{"formula": "Ag6 Ge1 O8 S1", "sg": "I41/amd, tetragonal", "case": "+0.5% equibiaxial strain in (001)", "xc": "MS-PBEl", "energy relative to the unstrained cell [meV/atom]": 0.063, "mean in-plane stress, positive in tension [GPa]": 0.356}
{"formula": "Ni1 O4 Y2", "sg": "I4/mmm, tetragonal", "case": "at the lattice parameters of La2NiO4", "xc": "r2SCAN", "net moment [μB/atom]": 0.00}
{"formula": "C2HCl5", "sg": "Pnma, orthorhombic", "xc": "SCAN0", "calculated band gap [eV]": 7.17}
{"formula": "Cd5 Hg2 S7", "sg": "R3m, rhombohedral", "xc": "SevenNet-l3i5 (machine-learned potential)", "elastic constant C44 [GPa]": 13.07, "Poisson's ratio (Hill average)": 0.368, "longitudinal speed of sound in a polycrystal [km/s]": 3.693, "transverse speed of sound in a polycrystal [km/s]": 1.686, "elastic Debye temperature [K]": 189.8}
{"formula": "S1 Sb2 Sr4", "sg": "I4/mmm, tetragonal", "xc": "PBEsol", "mean electron mass [m_e]": 0.28}
{"formula": "Sn2Zn2SeTe3", "sg": "R-3m", "xc": "PBEsol", "volume [Å³/atom]": 25.4}
{"formula": "BaPbMo2O8", "sg": "I-4", "xc": "PBEsol", "mean electron mass [m_e]": 1.29}
{"formula": "Al1 F6 Mo1", "sg": "Fm-3m, cubic", "xc": "MACE-MPA-0 (machine-learned potential)", "remark": "without LO-TO splitting", "top optical phonon [cm-1]": 644}
{"formula": "Co1 Pd3", "sg": "P63/mmc, hexagonal", "xc": "vdW-DF2", "density of states within about 0.2 eV of the Fermi level [states/eV per atom]": 1.304, "spin polarisation near the Fermi level [%]": -77.00, "largest spin moment on one atom [μB]": 2.116, "observed": "Co1 Pd3 (alloy, Fm-3m): ordered moment = 2 μB (for Co, neutron diffuse scattering)"}
{"formula": "stannite copper cadmium germanium selenide", "xc": "PET-MAD-S 1.6+D3(BJ) (machine-learned potential)", "volume [Å³/atom]": 22.7}
{"formula": "Zr4NbCN4", "sg": "R3m", "xc": "MACE-MPA-0 (machine-learned potential)", "elastic constant C44 [GPa]": 157.0, "Poisson's ratio (Hill average)": 0.285, "longitudinal speed of sound in a polycrystal [km/s]": 7.856, "transverse speed of sound in a polycrystal [km/s]": 4.306, "elastic Debye temperature [K]": 622.0}
{"formula": "Bi1 Ga1 Nb6", "sg": "Pm-3, cubic", "xc": "r2SCAN", "volume [Å³/atom]": 18.3}
{"formula": "Te1 Ti3", "sg": "Pm-3n, cubic", "case": "+1% strain applied along the [001] axis", "xc": "MS-PBEl", "density of states within about 0.2 eV of the Fermi level [states/eV per atom]": 1.461, "energy relative to the unstrained cell [meV/atom]": 0.979, "uniaxial stress, positive in tension [GPa]": 1.925}
{"formula": "Ta5TiSi8", "sg": "Amm2", "xc": "PET-OMAD-S (machine-learned potential)", "remark": "without LO-TO splitting", "top optical phonon [cm-1]": 350}
{"formula": "C1 N4 Si1 Sr2", "sg": "C2/m, monoclinic", "xc": "PBEsol", "volume [Å³/atom]": 17.7}
{"formula": "CuGeP2", "sg": "Cm", "xc": "SevenNet-0 (machine-learned potential)", "energy relative to the I-42d order [meV/atom]": 39.28}
{"formula": "Pb7 Sn1 Te8", "sg": "Fm-3m, cubic", "xc": "r2SCAN", "energy of formation [eV/atom]": -0.48}
{"formula": "B1 In2 N4 Sc1", "sg": "R3m, rhombohedral", "xc": "SG4", "mean electron mass [m_e]": 0.15}
{"formula": "O8 Si1 Ti2 Zr1", "sg": "P422, tetragonal", "xc": "PBEsol", "median energy of the optical transitions [eV]": 6.079}
{"formula": "Ba2 Bi1 O6 Sc1", "sg": "Fm-3m, cubic", "xc": "HSE06", "calculated band gap [eV]": 3.42}
{"formula": "Fe1 Pd1", "sg": "C2/m, monoclinic", "xc": "PBEsol", "volume [Å³/atom]": 13.2}
{"formula": "As7 Ga6 In1", "sg": "R3m, rhombohedral", "xc": "PET-OMat-S (machine-learned potential)", "bulk modulus [GPa]": 56}
{"formula": "Ga1 N4 Y3", "sg": "C2/m, monoclinic", "xc": "PBEsol", "volume [Å³/atom]": 13.3}
{"formula": "Sr2ZrBiO6", "sg": "P21/c", "case": "+0.75% uniaxial strain along [010]", "xc": "PBEsol", "density of states within about 0.4 eV of the Fermi level [states/eV per atom]": 0.209, "energy relative to the unstrained cell [meV/atom]": 0.372, "uniaxial stress, positive in tension [GPa]": 1.237}
{"formula": "CaPbMo2O8", "sg": "I-4", "xc": "r2SCAN", "energy of formation [eV/atom]": -2.40}
{"formula": "PtSeTe", "sg": "P3m1", "xc": "r2SCAN+rVV10", "volume [Å³/atom]": 22.7}
{"formula": "Cu2 S1 Se3 Sn1 Zn1", "sg": "P1, triclinic", "case": "uniaxially strained by -1.5% along [001], zero transverse strain", "xc": "PBEsol", "energy relative to the unstrained cell [meV/atom]": 1.846, "uniaxial stress, positive in tension [GPa]": -1.681}
{"formula": "dizinc titanate (Zn2TiO4)", "sg": "I4/mmm, tetragonal", "xc": "HSE03", "calculated smallest direct gap [eV]": 2.166, "observed": "Zn2TiO4 (cubic inverse spinel, Fd-3m): optical gap = 3.44 eV (direct Tauc plot, phase assigned within multiphase powder, diffuse reflectance Tauc plot)"}
{"formula": "Cd3 V1", "sg": "Pm-3m, cubic", "xc": "PBEsol+SOC", "remark": "not the ground state", "density of states within about 0.2 eV of the Fermi level [states/eV per atom]": 0.874, "largest spin moment on one atom [μB]": 2.411, "largest orbital moment on one atom, in size [μB]": 0.083}
{"formula": "Ag1 Bi1 Zn1", "sg": "C2/m, monoclinic", "case": "+2.4% equibiaxial strain in (010)", "xc": "HISS", "volume [Å³/atom]": 24.0}
{"formula": "TiW2O8", "sg": "P-3m1", "xc": "LDA+U", "calculated smallest direct gap [eV]": 2.755}
{"formula": "S1 Se7 Sn3 Ti1", "sg": "Pm, monoclinic", "xc": "MGGAC", "remark": "doubtful: so small a gap may close between the k-points", "calculated band gap [eV]": 0.08}